{"compound": "GaCo4Y4", "space_group": "C2/m, No. 12", "system": "(100) surface", "method": "r2SCAN", "E_surf [J m⁻²]": 1.00}
{"compound": "InAg2CsS3", "space_group": "P21/c, No. 14", "method": "r2SCAN+rVV10", "G [GPa]": 16, "elastic modulus (E) [GPa]": 42}
{"compound": "zincblende indium antimonide", "method": "r2SCANh", "atomic volume [Å^3/atom]": 34.9, "observed": "volume = 34.12 Å³/atom (diffraction)"}
{"compound": "tantalum monosulfide", "space_group": "P-6m2, No. 187", "system": "temperature: 300", "method": "self-consistent phonons (a learned potential corrected by r2SCAN, on DFT's structure as the potential relaxed it when warm)", "lowest static phonon frequency in the supercell at 300 K (SCPH, r2SCAN-corrected potential) [cm^-1]": 46, "static ω of the softest cell-doubling phonon (T = 300 K, SCPH, r²SCAN-corrected ML potential) [cm^-1]": 87, "lowest static optical phonon frequency at Γ (SCPH, r²SCAN-corrected potential, 300 K) [cm^-1]": 322, "anharmonicity measure σ including zero-point motion at 300 K from SCPH with an r2SCAN-corrected potential": 0.21, "SCPH atomic volume at 300 K using an r2SCAN-corrected potential [Å^3/atom]": 15.49, "F_vib(300 K, SCPH, r2SCAN-corrected MLIP) [meV/atom]": -2.5}
{"compound": "Ho3P2Se", "space_group": "P-3m1, No. 164", "system": "(10-12) surface", "method": "the study of adsorption in HSE06+D4 (starting from r2SCAN's structures)", "energy of adsorption of hydrogen from D4-corrected HSE06 [eV]": 0.19}
{"compound": "ordered Cd0.8Zn0.2S", "space_group": "I-4, No. 82", "method": "r2SCAN+rVV10", "volumetric mass density [g/cm^3]": 4.72, "energy above the lowest-energy combination of other phases [meV/atom]": 6, "energy of cohesion [eV per atom]": 3.04}
{"compound": "V8Zr3AuCa4O32", "space_group": "Cm, No. 8", "method": "r2SCAN", "remark": "the magnetic order is undecided", "net magnetization [μ_B/atom]": 0.02}
{"compound": "Ti2GeO6", "space_group": "Ibam, No. 72", "method": "HSE06", "net magnetization [μ_B/atom]": 0.00}